Calculated properties

formula & symmetry & system & experiment & functional & result \\
\hline
orthorhombic Mn$_{2}$FeSn(110) & Imm2, orthorhombic & - & - & r²SCAN & surface energy σ 1.35 J/m^2 \\
cubic Fe$_{2}$TiSi & Fm$\bar{3}$m, cubic & - & Fe2TiSi (full Heusler L2_1, Fm-3m): band gap = 0.4 eV (film, 300 K, optical absorption) & DD-r²SCANH & computed band-gap energy 1.13 eV \\
hexagonal TiMn$_{2}$GaC$_{2}$(0001) & P6$_{3}$/mmc, hexagonal & - & - & BEEF-vdW, on RPBE's structures & H adsorption energy (BEEF-vdW) -0.57 eV; N adsorption energy (BEEF-vdW) -0.03 eV; BEEF-vdW adsorption energy of H relative to that of N -0.54 eV \\
PaMnSi2 & Cmcm & elements: metals & - & r²SCAN & minimum swap energy ΔE$_{swap}$ over pairs of unlike atoms 1.26 eV \\